Computed values

| Crystal | Symmetry | Case | Method | Remark | Result | experiment |
|---|---|---|---|---|---|---|
| ZrScS | P4/nmm | - | r²SCAN | doubtful | c-axis length 9.194 Å | - |
| CsHPtF6 | C2 | - | r²SCAN | - | a-axis length 8.022 Å; b-axis lattice constant 8.539 Å; c-axis length 4.818 Å | - |
| Os6TiTa2Mg3 | Cmmm | - | PET-MAD-S 1.6 (machine-learned potential) | - | volume per atom 15 Å³ per atom | - |
| Al6Cu2AgNi | Cm | neutral Ag on the Al site (site 3 of 6), 30-atom supercell | vdW-DF2 | - | density of states within about 0.4 eV of the Fermi energy 0.236 states/eV per atom | - |
| Ni4HfMg3 | P4/mmm | (110) face, film thickness 4.3 Å | HSE06 | - | WF 3.6 eV | - |
| ZrBaN2 | P4/nmm | (100) face, film thickness 8.3 Å | r²SCAN | - | surface formation energy 1.0 J/m2 | - |
| AlNiLaMg | Cmc21 | (110) face, film thickness 11.9 Å | HISS+SOC | - | WF 4.1 eV | - |
| Mn6B2Si | Immm | neutral vacancy on the Si sublattice (12-fold site), 36-atom supercell | HSE12 | - | density of states within about 0.4 eV of the Fermi energy 0.297 states/eV per atom; spin polarization around the Fermi energy -19.65 %; total spin moment m_s of the cell 74.2 μB; largest local magnetic moment (spin contribution) 3.406 μB | - |
| W2Ta3 | I4/mmm | Nb incorporated on the W sublattice, 1/10 substitution | TM | doubtful: it includes the strain energy of another functional's geometry | substitution energy E_sub 0.2 eV | - |
| Ag2SeO3 (silver selenite) | P21/c | - | HSE06 | doubtful: it relaxed to a cell whose proportions differ from the given one's by over 8% | computed largest spacing between adjacent energy levels near the Fermi level 3.429 eV; computed occupied-unoccupied gap 3.429 eV | band gap 3.72 eV (powder, diffuse reflectance) |
| Cd2MgSeTe2 | C2 | neutral native Cd interstitial, supercell size: 24 atoms, reference: pure elements | PET-OMAD-S (machine-learned potential) | - | formation energy 1.0 eV | - |
| L12 TiPt3 | Pm-3m | Ir substituting for Pt, 1 in 24 | r²SCAN | - | a-axis length 3.917 Å; average bond length at the dopant site (12 nearest neighbors) 2.752 Å; atomic volume change ΔΩ/Ω_0 -0.274 % | - |